Crystal; Symmetry; Case; Method; Remark; net magnetization [Bohr magnetons per atom]; measured
CoMg3Si2O8; Pmc2_1, #26; -; LAK; -; 0.21; -
MnCdTe2; R3m, #160; (11-20) slab, slab thickness = 6.9 Å; vdW-DF2; not the ground state; 1.25; -
L10 NiFe; P4/mmm; -; DFT-r2SCAN; -; 1.74; NiFe (alloy, Fm-3m): saturation moment per atom 1.64 μB (magnetic induction)
MnSnCl6; R3; sheet, 1 layer; DFT-PBE; -; 0.62; -